Simulation summary

Compound & Symmetry & System & lab value & Theory & Remark & Result \\
\hline
zinc-blende BeSe & F-43m & - & - & MS2 & - & volume 17.0 Å3/atom \\
wurtzite AlN & P63mc & - & bulk modulus 210 GPa (wurtzite, 300 K) & PET-OMat, Reuss's bound at 300 K, on a structure that the potential relaxed and DFT didn't & - & bulk modulus B 184 GPa \\
paraelectric CsH2PO4 & - & - & - & HSE06+D3 & - & shear modulus (isotropic average) 11.5 GPa; isotropic Young's modulus 30.1 GPa; ν_iso 0.305; c11 90.9 GPa; c12 13.8 GPa; c13 10.4 GPa \\
wurtzite-stannite Cu2CdGeS4 & Pmn21 & - & a = 7.702, b = 6.549, c = 6.293 Å (orthorhombic wurtzite-like, diffraction, on the paper's own axes) & HSEsol & - & lattice parameter a 7.648 Å; length of lattice vector b 6.498 Å; unit cell dimension c 6.248 Å \\
TlInP2Se6 & P-1 & - & - & r2SCAN+rVV10, corrected for spin-orbit coupling & - & E_form -0.35 eV per atom \\
Nd4InSbS9 & P43212 & r2SCAN-optimized structure & Nd4InSbS9 (tetragonal): band gap 2.12 eV & mTASK & 4f levels left out & calculated energy band gap 3.52 eV \\
EuIrGe3 & I4mm & - & - & RPBE & - & shear modulus (isotropic average) 40.1 GPa; isotropic Young's modulus 104 GPa; ν_iso 0.297; c11 150 GPa; c12 42.1 GPa; c13 59.7 GPa \\
argyrodite-type Ag7AsS6 & - & - & formation enthalpy -201 kJ/mol (by electromotive force measurements) & BEEF-vdW & - & E_form -0.09 eV per atom \\
L21 Pd2ZrAl & - & - & a = 6.394 Å (polycrystal, powder X-ray diffraction) & revTPSS & - & lattice parameter a 6.396 Å \\
alpha-Rh2O3 & - & r2SCAN-optimized structure & optical gap 1.22 eV (Rh2O3-I, corundum, indirect, weak transition near 830 nm, reflectance) & HSE & - & calculated energy band gap 2.53 eV \\
half-Heusler LuPtBi & F-43m & - & Debye temperature 190 K (cubic half-Heusler, calorimetric, specific heat) & vdW-DF-cx & - & longitudinal sound velocity 3.47 km s⁻¹; transverse acoustic velocity 1.81 km s⁻¹; Debye temperature TD 209 K \\
CaI2 & P-3m1 & - & formation enthalpy -535.9 kJ/mol (298 K) & revTPSS & it relaxed far from the starting structure & E_form -1.72 eV per atom \\
Ni31Si12 & P321 & - & - & r2SCAN+D3 & - & bulk modulus B 233 GPa \\
YSAG (Y3Sc2Al3O12) & - & - & - & HSEsol & - & E_form -3.65 eV per atom \\
α-AgGaO2 & R-3m & - & - & r²SCAN & - & atomisation energy per atom 4.27 eV per atom \\
FeSi-type CoSi & - & - & bulk modulus 207 GPa & HSEsol & - & bulk modulus B 271 GPa \\
spinel CdCr2S4 & - & - & saturation moment per atom 0.8571 μB & revPBE & - & net spin moment 0.86 μB per atom \\
CsCuZrS3 & Cmcm & - & - & revPBE+D3 & - & E_form -1.31 eV per atom \\
B1 ZrN & - & - & formation enthalpy -365.3 kJ/mol (298.15 K) & BEEF-vdW & - & E_form -1.66 eV per atom \\
Ca4Al6WO16 & I-43m & - & - & r2SCAN+rVV10, corrected for spin-orbit coupling & - & calculated energy band gap 4.41 eV \\
Mn2SiO4 & Pnma & - & - & revPBE & in its own antiferromagnetic order & net spin moment 0.00 μB per atom \\
KDP-type NH6AsO4 & - & - & - & revPBE+D3 & - & electronic contribution to the dielectric constant 2.58 \\
B1 NaH & - & - & volume 14.53 Å³/atom (diffraction) & vdW-DF-cx & - & volume 14.4 Å3/atom \\
KYbSiS4 & P21 & - & volume 24.10 Å³/atom (298 K, diffraction) & MS2 & - & volume 24.6 Å3/atom \\